Computed values

BeCuSe2 in I-42d, tetragonal by DFT (PBEsol) → average volume per atom 18.4 Å³ per atom
La2Y4Li5Cd in I4/mmm by r2SCAN meta-GGA → average volume per atom 27.2 Å³ per atom
Ti4AlSiC2 in P-6m2 by LAK → average volume per atom 13.6 Å³ per atom
TcCsF6 in R-3m, rhombohedral by PET-OMat-S (machine-learned potential) → average volume per atom 20.2 Å³ per atom
Mo3TaS5Te3 in P3m1, trigonal by SCAN+rVV10 → average volume per atom 20.9 Å³ per atom
Pb3Ge2Sn in I-4m2, tetragonal, (001) in-plane biaxial strain of -1.5% by DFT (PBEsol) → average volume per atom 33.3 Å³ per atom
RhCr in R-3m, rhombohedral by r2SCAN meta-GGA (remark: not the ground state; doubtful) → average volume per atom 12.6 Å³ per atom
GaInPAs in Cm, monoclinic, under uniaxial strain of +1% in the [001] direction by r2SCAN meta-GGA → average volume per atom 24.4 Å³ per atom
Mo2V4ZrHfC6 in Pm, monoclinic by r2SCAN meta-GGA → average volume per atom 11.3 Å³ per atom
Cr4W4Ta in I4/mmm, tetragonal, at p = 3 GPa by r2SCAN+rVV10 → average volume per atom 14.0 Å³ per atom
BiPb4SbBr2 in P-1, triclinic by SevenNet-l3i5 (machine-learned potential) → average volume per atom 34.8 Å³ per atom
orthorhombic SnTi3, at p = 12 GPa by revTPSS → average volume per atom 16.1 Å³ per atom
Nb5Ge3 in I4/mcm, tetragonal, (100) in-plane biaxial strain of -0.5% by HSE06 hybrid DFT → average volume per atom 16.5 Å³ per atom
ferruccite (sodium fluoborate) in Cmcm, orthorhombic by PET-MAD-S 1.6 (machine-learned potential) → average volume per atom 11.6 Å³ per atom; vs measured: volume = 12.11 Å³/atom (diffraction)
TiBr2Cl in Amm2, -1% biaxial strain in the (100) plane by HSE06+D3 → average volume per atom 27.9 Å³ per atom
ZrRb2Br6 in Fm-3m, cubic by HSE06 hybrid DFT → average volume per atom 36.1 Å³ per atom
Au2Ba in P6/mmm, hexagonal by DFT-LDA → average volume per atom 26.2 Å³ per atom; vs measured: volume = 27.44 Å³/atom (diffraction)
Cu2GaAlO2Se2 in C2 by r2SCAN meta-GGA → average volume per atom 16.1 Å³ per atom
AlNiTi6 in Pm-3, cubic, (001) in-plane biaxial strain of +1% by r2SCAN+rVV10 → average volume per atom 15.7 Å³ per atom
ZnAuPtPd in I4/mmm, tetragonal by r2SCAN meta-GGA → average volume per atom 15.2 Å³ per atom
Ti2P in Pnma, orthorhombic by DFT (PBEsol) → average volume per atom 14.3 Å³ per atom; vs measured: Ti2P (P-62m): volume = 14.75 Å³/atom (diffraction)
Zn2Ca3Sr3 in Pmm2, orthorhombic by DFT (PBEsol) → average volume per atom 35.5 Å³ per atom
strontium iron niobate in Fm-3m, cubic by DFT (PBEsol) → average volume per atom 12.3 Å³ per atom
RhScGe in P-62m, hexagonal, under uniaxial strain of -0.8% in the [11-20] direction by SevenNet-l3i5 (machine-learned potential) → average volume per atom 16.7 Å³ per atom